First-principles data

Q: What does HISS give for a (001) film of LiCaAs (about 8 Å thick)?
A: The calculated VBM–CBM gap is 1.34 eV.

Task: estimate the r2SCAN result for CsTcCl6 (space group R-3m).
Answer: cell length a 6.710 angstrom and unit-cell edge length c 18.41 angstrom

Task: estimate the LDA result for SrNi2In2 (space group C2/m) (remark: doubtful: it includes the strain energy of another functional's geometry).
Answer: formation energy per atom -0.29 eV per atom

Q: What does r2SCAN give for Sc8Sn2SeS5 (space group Immm)?
A: The average DOS within approximately ±0.4 eV of the Fermi level is 0.435 states/eV per atom and the enthalpy of mixing ΔH_mix from the Cmmm end members Sc4SnSe3 and Sc4SnS3 is 16.71 meV per atom.

Q: What does PBEsol give for the (110) surface of Sr2MgAg (space group P4/mmm) (5.5 Å film)?
A: The E_vac − EF is 2.51 eV.

Q: What does LDA give for AuCu (space group I4_1/amd) (remark: doubtful: it includes the strain energy of another functional's geometry)?
A: The formation energy per atom is -0.02 eV per atom.
Experimentally, AuCu (P4/mmm) has a formation enthalpy of -18 kJ/mol (at 320 K, by liquid tin solution calorimetry).

Q: What does PBEsol give for a cuprous oxide(100) slab (space group Cmcm) (11.0 Å thick layer)?
A: The EA is 4.57 eV.
When Cu2O (cuprite, Pn-3m) is measured, the electron affinity is 3.1 eV (300 K, approximate value).

Q: What does PBEsol give for polar orthorhombic hafnium oxide (space group Pca2_1)?
A: The cell volume per atom is 11.0 Å³ per atom.
In the lab, HfO2 (P21/c) shows a volume of 11.53 Å³/atom (diffraction).

Q: What does BLYP give for a MgZnS2(110) slab (space group I-42d) (3.9 Å thick layer)?
A: The calculated VBM–CBM gap is 3.42 eV.

Task: estimate the r2SCAN result for Al_B (3-fold site) in YNiB4 (space group I4/mmm) (1 out of 16).
Answer: substitution energy E_sub 2.66 eV

Task: estimate the PBEsol result for neutral V_Co (12-fold site) in MnCo2Ga4 (space group P4/mmm) (28-atom supercell).
Answer: average displacement of first-nearest-neighbor atoms away from the defect site -0.015 angstrom and maximum atomic displacement in the host lattice 0.037 angstrom

Task: estimate the BEEF-vdW result for Te_Ga (site 1 of 2) in monoclinic gallium(III) sulfide (space group Cc) (1 out of 24) (remark: doubtful: it includes the strain energy of another functional's geometry).
Answer: substitution energy E_sub 3.28 eV

Task: estimate the r²SCAN+D3(BJ) result for neutral S_Sn (site 2 of 2) in Nb2Sn2S7Se (space group P3m1) (36-atom supercell).
Answer: average displacement of first-nearest-neighbor atoms away from the defect site -0.106 angstrom and maximum atomic displacement in the host lattice 0.114 angstrom

Task: estimate the HSE06 result for a neutral Se vacancy (site 1 of 4) in Cd5HgSe4Te2 (space group Cm) (36-atom cell).
Answer: calculated widest gap in the density of states around EF 1.423 eV and calculated E_LUMO − E_HOMO 1.423 eV

Q: What does HSE06 give for neutral H_i in MgZr2Al (space group I4/mmm) (32-atom supercell)?
A: The average DOS within approximately ±0.4 eV of the Fermi level is 0.646 states/eV per atom.

Q: What does HSE06+D3(BJ) give for NbPtS2Te2 (space group P1)?
A: The calculated VBM–CBM gap is 0.00 eV.